Computed values

Ge₂Sn₂S₃Te [Pmmm, #47]; PET-OMat-S (machine-learned potential); lowest q = 0 optical phonon frequency ν_opt (minus sign if imaginary) -162.6 cm-1
vacancy-ordered double perovskite Cs₂TiCl₆, at 3 GPa; GW (G0W0@PBEsol); calculated minimum vertical band gap 4.622 eV
titanium manganese niobium oxide TiMn₂NbO₈ [Cmmm, #65], on the lattice of TiV2NbO8; HSEsol; magnetization M 0.6 μB per atom
TaHf3Si3Ge [Pm]; PBEsol; average Hf-site bond length (12 nearest neighbors) 2.978 Å
SnMgO2, sheet, -2% biaxial strain in its plane; r2SCAN (remark: doubtful); hole effective mass m_h* harmonically averaged over directions 1.588 mₑ
WMoSe₂Te₂ [Cm, #8], +2.4% uniaxial strain along [010], other dimensions held; rev-vdW-DF2; effective mass of electrons 0.57 mₑ
TaO2F [P42/mmc], at 3 GPa; PBE; calculated minimum vertical band gap 2.518 eV [lab value: TaO2F (Pm-3m) at ambient pressure: optical gap 4.1 eV (powder, diffuse reflectance)]
Ag₃Pd₃Sn₂ intermetallic [Pm, #6]; SevenNet-0 (machine-learned potential); lowest q = 0 optical phonon frequency ν_opt (minus sign if imaginary) 39.88 cm-1
zinc blende CuCl; MACE-MPA-0 (machine-learned potential); cell volume per atom 20 A^3/atom [lab value: volume 19.90 Å³/atom (diffraction)]
ScInGa2O6 [R3]; HSE06; calculated minimum vertical band gap 4.675 eV
Cs2PbSnBr6 [P4/m]; PET-OMat-S+D3(BJ) (machine-learned potential); cell volume per atom 39 A^3/atom
molybdenum rhenium telluride MoReTe₄ [P6̄m2, #187]; LDA; cell volume per atom 24 A^3/atom